Task: estimate the r2SCAN result for La2ZnIrO6 (P21/c) (at 5 GPa).
Answer: largest on-site spin moment 0.635 Bohr magnetons
In the lab, La2ZnIrO6 (monoclinic double perovskite, P21/c) at ambient pressure shows an ordered moment of 0.87 μB (for Ir, 1.8 K, neutron powder diffraction).

Q: What does PBEsol give for MgCuSn2 (Cmcm)?
A: The volume per atom is 21.0 Å³ per atom.

Task: estimate the vdW-DF-cx result for monoclinic strontium tungsten arsenide SrWAs$_3$ (C2/m, no. 12).
Answer: electronic density of states near the Fermi level (within about 0.2 eV) 0.429 states/eV per atom

Q: What does r²SCAN+SOC give for orthorhombic titanium germanide TiGe$_3$ (Cmcm, no. 63) (on the lattice of ScGe3)?
A: The calculated band gap is 0.00 eV.